Computed values

Compound	Space group	Case	experiment	Method	Remark	Result
trigonal Zr3TiSeTe7	P3m1, No. 156	I at the Te position (I_Te) (site 6 of 7), 1 in every 21 substituted	-	LDA	doubtful: it includes the strain energy of another functional's geometry	energy of substitution -0.60 eV
tetragonal intermetallic MnPd2Ga	P4/mmm, No. 123	neutral Pd antisite on the Ga site (Pd_Ga), vs. pure elements, 32 atoms/cell	-	r²SCAN	doubtful: it includes the strain energy of another functional's geometry	formation energy E_f -0.01 eV
trigonal platinum zinc germanide Pt2ZnGe2	P-3m1, No. 164	(11-20) surface plane, film 8.6 angstroms in thickness	-	PET-OMAD-S (machine-learned potential)	-	surface energy 0.88 J m⁻²
HfS3	P21/m	Bi substituting for Hf, 1 in 8	-	r²SCAN+rVV10	doubtful: the k-points may have missed a band edge, or a crossing of bands	calculated energy gap between occupied and unoccupied states 0.070 eV
rhombohedral lanthanum cobalt rhodium oxide La2CoRhO6	R-3, No. 148	(11-20) surface plane, film 11.2 angstroms in thickness	-	r²SCAN	-	surface energy 1.16 J m⁻²
K3Zn2F7	I4/mmm	Rb substituting for K (12-fold site), 1 in 6	-	r²SCAN	-	energy of substitution 0.10 eV
Ti5NbC2N4	P3m1	neutral N vacancy (site 1 of 4), 48-atom cell, from the pure elements	-	HSE06	doubtful: it includes the strain energy of another functional's geometry	formation energy E_f 1.95 eV
orthorhombic intermetallic NbW2Mo3	Cmmm, No. 65	(010) surface plane, film 9.5 angstroms in thickness	-	r²SCAN	-	work function Φ 3.88 eV
monoclinic Sr2Bi2O2Te3	C2/m, No. 12	neutral vacant Te site (Va_Te) (4-fold site), vs. pure elements, 27 atoms/cell	-	r²SCAN+SOC	doubtful: it includes the strain energy of another functional's geometry	formation energy E_f 1.56 eV
monoclinic intermetallic MnCo3Ni6	P2_1/m, No. 11	-	-	r²SCAN	-	formation energy -0.06 eV per atom
MgY3C	Pm-3m	neutral C vacancy, 40-atom cell, from the pure elements	-	PBEsol	-	formation energy E_f 0.88 eV
tetragonal potassium manganese chloride KMnCl3	P4/mbm, No. 127	(100) surface plane, film 3.4 angstroms in thickness	-	BLYP	not the ground state; doubtful: it includes the strain energy of another functional's geometry	surface energy 0.15 J m⁻²
trigonal rubidium magnesium iridium chloride RbMgIrCl6	P312, No. 149	neutral F in an interstitial position (F_i), calculated in a cell of 27 atoms	-	PBEsol	-	total spin magnetic moment of the cell 1 μB; maximum local spin moment 0.216 μB
triclinic tantalum niobium titanium carbide Ta3Nb2TiC6	P-1, No. 2	neutral vacant C site (Va_C) (next to 3 Nb and 3 Ta), calculated in a cell of 24 atoms	-	OFR2	-	DOS within ~0.4 eV of E_F 0.341 states/eV per atom
tetragonal intermetallic Ta2Nb2Mn	I4/mmm, No. 139	-	-	vdW-DF-cx	-	DOS within ~0.4 eV of E_F 0.896 states/eV per atom
hexagonal Ti	P6/mmm, No. 191	(10-11) surface plane, film 11.4 angstroms in thickness	Ti (P63/mmc): mean surface energy 1.7 J/m²	SG4	doubtful: it includes the strain energy of another functional's geometry	surface energy 2.26 J m⁻²
rhombohedral intermetallic Co2Pd3Ni2	R3m, No. 160	(11-20) surface plane, film 5.2 angstroms in thickness	-	PBEsol	-	work function Φ 4.71 eV
In2HfSe3	P21/m	Pb substituting for In (6-fold site), 1 in 8	-	rev-vdW-DF2	doubtful: it includes the strain energy of another functional's geometry	energy of substitution 0.46 eV
orthorhombic intermetallic V13Mo3	Amm2, No. 38	neutral vacant Mo site (Va_Mo) (next to 3 Mo and 11 V), 32-atom host supercell, Mo-rich regime	-	r²SCAN+rVV10	-	formation energy E_f 3.18 eV
trigonal cobalt palladium antimonide CoPdSb2	P-3m1, No. 164	-	-	HISS	-	calculated VBM–CBM gap 0.00 eV
Pd2Te2SeS	-	Cl at the Se position (Cl_Se) in a sheet, 1 in every 4 substituted	-	HSE06+D3(BJ)	-	DOS within ~0.4 eV of E_F 0.297 states/eV per atom
orthorhombic NaBi3O4Br2	Amm2, No. 38	(110) surface plane, film 7.8 angstroms in thickness	-	N12	-	E_vac − E_VBM 5.22 eV
Ti4TaV3C4	R3m	Zr substituting for Ti (site 2 of 2), 1 in 8	-	r²SCAN	-	energy of substitution 0.36 eV
rhombohedral gallium sulfide GaS	R-3m, No. 166	C at the S position (C_S), 1 in every 14 substituted	GaS (3-layer polytype, R-3m): band gap 2.55 eV (film, room-temperature photoluminescence)	BLYP+D3(BJ)	-	calculated largest energy gap near the Fermi level 1.191 eV; calculated energy gap between occupied and unoccupied states 0.342 eV
monoclinic intermetallic Co2Pt2NiAl	C2/m, No. 12	(010) surface plane, film 5.5 angstroms in thickness	-	HSE06	doubtful: the cells may be in different spin or electronic states, so their differences needn't come from the stated change	work function Φ 4.63 eV
Sn3ZnO4	Amm2	sheet, 2 layers	-	LDA	doubtful	electron affinity (EA) 3.28 eV
orthorhombic intermetallic FePd5	Cmmm, No. 65	(010) surface plane, film 11.4 angstroms in thickness	-	HSE06	-	calculated VBM–CBM gap 0.00 eV
Ti3GaAl2	C2/m	(100) surface, 4.2 Å film	-	PBEsol	-	DOS within ~0.2 eV of E_F 1.471 states/eV per atom
Sn2ZnO3	Pmmn	-	-	MACE-MPA-0+D3(BJ) (machine-learned potential)	-	lowest ω_opt(Γ) (< 0 if imaginary) 32.71 cm^-1
rhombohedral intermetallic LaRhPd2Al4	R-3m, No. 166	neutral Al antisite on the Rh site (Al_Rh), vs. pure elements, 32 atoms/cell	-	PET-OMat-S (machine-learned potential)	-	formation energy E_f 2.16 eV
monoclinic ZrMo3C2N2	C2/m, No. 12	-	-	PET-OMat-S (machine-learned potential)	without LO-TO splitting	maximum zone-center phonon frequency (no LO-TO splitting) 641 cm^-1
hexagonal intermetallic Mg14GaSn	P-6m2, No. 187	neutral Sn antisite on the Mg site (Sn_Mg) (next to 1 Ga, 10 Mg and 1 Sn), vs. pure elements, 32 atoms/cell	-	HSE06	doubtful: it includes the strain energy of another functional's geometry	formation energy E_f -0.21 eV